Simulation summary

compound; symmetry; system; theory; remark; result; experiment
TaNbO5; P2/m; substitutional P impurity at the O site (P_O) (site 2 of 6), 1 of 20 replaced; r2SCAN; -; "net μ_spin per cell 1 μ_B; highest spin moment of any atom 0.452 μ_B"; -
PtNi3; C2/m; -; EAM (force field); -; volume per atom 11.5 Å3/atom; -
α-SnSe; Pnma; sheet, 1 layer; HSE06@PBE; doubtful; calculated energy gap 1.43 eV; SnSe (alpha phase, Pnma): band gap = 1.4 eV (few layers, film, 6 layers, 4.2 K, scanning tunneling spectroscopy)
In3Al2P4Sb; Cm; (010) surface, 4.1 Å film; PBEsol; -; calculated energy gap 1.64 eV; -
(110)-oriented TiReFeCo surface; P4mm; thickness t = 6.2 Å; LDA; -; "electronic DOS in a window of about ±0.2 eV centered on the Fermi energy 1.519 states/eV per atom; spin polarization near E_F -25.30 %; highest spin moment of any atom 1.402 μ_B"; -
PbSnS2; Pmm2; -; r2SCAN; -; volume per atom 26.1 Å3/atom; -
MoRu3Si4; P-6m2; -; PET-OMat-S (machine-learned potential); -; bulk modulus K 204 GPa; -
SrCaCl4; R-3m; -; MACE-MPA-0 (machine-learned potential); -; bulk modulus K 39 GPa; -